{"formula": "Pb7SSe5Te", "sg": "R3m, No. 160", "xc": "DFT-PBEsol", "remark": "doubtful: the gap is so narrow that the bands may be inverted", "electron effective mass [electron masses]": 0.11}
{"formula": "GaAlS3 (gallium aluminum sulfide)", "sg": "Cc, No. 9", "case": "ε_[001] = +0.5%, uniaxial", "xc": "PET-OMat-S (machine-learned potential)", "volume [Å³ per atom]": 23}
{"formula": "ScInAl2N4 (scandium indium aluminum nitride)", "sg": "P2/m, No. 10", "case": "2 GPa", "xc": "DFT (r2SCAN)", "lowest optical phonon at the zone centre (negative if imaginary) [cm⁻¹]": 159.6, "mean lattice thermal conductivity at 300 K [W/(m K)]": 15.97, "mean lattice thermal conductivity at 300 K with a single isotope of each element [W/(m K)]": 15.98}
{"formula": "titanium monoarsenide", "sg": "P-6m2, No. 187", "case": "-2% isotropic strain within the (0001) plane", "xc": "WC", "density of states within about 0.2 eV of the Fermi level [states/eV per atom]": 0.728, "mean Fermi velocity [10⁵ m/s]": 2.639, "spin polarisation near the Fermi level [%]": -17.03, "largest spin moment on one atom [μB]": 0.474}
{"formula": "calcite-type scandium orthoborate", "sg": "R-3c, No. 167", "xc": "PET-OMAD-S (machine-learned potential)", "volume [Å³ per atom]": 10, "observed": "volume = 9.93 Å³/atom (diffraction)"}
{"formula": "Zr4Ti3VAs4 (zirconium titanium vanadium arsenide)", "sg": "C2/m, No. 12", "xc": "DFT-PBEsol", "longitudinal speed of sound in a polycrystal [km/s]": 6.099, "transverse speed of sound in a polycrystal [km/s]": 3.384, "elastic Debye temperature [K]": 437.0}
{"formula": "iridium", "sg": "R-3m, No. 166", "xc": "hybrid DFT (HSE06)", "computed band gap [eV]": 0.0, "observed": "Ir (fcc, Fm-3m): band gap = 0 eV (a metal, no gap)"}
{"formula": "PbZn3S4 (lead zinc sulfide)", "sg": "P-43m, No. 215", "xc": "MACE-MPA-0+D3(BJ) (machine-learned potential)", "volume [Å³ per atom]": 23}